DFT results

corundum-type In2O3 (R-3c), biaxially strained by +1% in the (0001) plane
functional: PET-OMat-S (machine-learned potential)
volume per atom: 13.4 Å3/atom
experiment: unstrained In2O3 (R-3c): volume 12.61 Å³/atom (diffraction)

RhCuAl2 (P4/mmm)
functional: DFT-LDA
volume per atom: 12.7 Å3/atom

Pb2SeTe (P4/mmm), +0.75% strain applied along the [110] axis
functional: PET-OMAD-S (machine-learned potential)
volume per atom: 31.3 Å3/atom

TaC (P-62m)
functional: GGA-PBEsol
volume per atom: 11.9 Å3/atom
experiment: TaC (Fm-3m): volume 11.04 Å³/atom (diffraction)

Zn2AsBr (R3m)
functional: GGA-PBE
volume per atom: 27.7 Å3/atom

CaCoOSe (Cmcm)
functional: GGA-PBEsol
volume per atom: 15.5 Å3/atom

wurtzite CdTe (P6_3mc)
functional: r²SCAN
volume per atom: 35.3 Å3/atom
experiment: CdTe (F-43m): volume 34.01 Å³/atom (diffraction)

ZrTi3Si4 (Cmc21), +1.5% biaxial strain in the (100) plane
functional: GGA-PBE
volume per atom: 16.0 Å3/atom